First-principles data

Mg24Zn7MoTe32 (P-42m) by r²SCAN+rVV10 → volume 32.2 Å³/atom
AgC3O3N2H3S (P2_1/c) by r²SCAN+D4 → formation energy -0.38 eV/atom
D019 WIr3 by PBEsol → volume 14.3 Å³/atom [expt.: volume = 14.35 Å³/atom (diffraction)]
SrScF5 (C2/c) by HSE06 → calculated least direct gap 8.36 eV
AgIr2O6 (P-31m) by r2SCAN → largest atomic moment 0.53 μB, magnetisation 0.00 T, size of the spin polarisation at Fermi level 0.00 %, lead of parallel spins over the best other order -19 meV per magnetic atom
Ca3AlN3 (P6_3/m) by r2SCAN → shear modulus 54 GPa, Young's modulus 133 GPa
ramsdellite-type titanium dioxide(102) surface by r²SCAN+rVV10 → surface energy 0.92 J/m2 [expt.: TiO2 (rutile, P42/mnm): mean surface energy = 2.2 J/m² (anhydrous surface)]
Bi11MnF36(10-1) surface (C2) by r2SCAN (remark: perhaps lowered by a distortion) → surface energy 0.46 J/m2